DFT results

Experimentally, WTe2 (1T' monolayer, Pmn21) has a band gap of 0.06 eV (monolayer, film, doped, ARPES). LDA predicts that WTe₂ [No. 166] (compare: structure) has a theoretical band gap in LDA of 0.85 eV.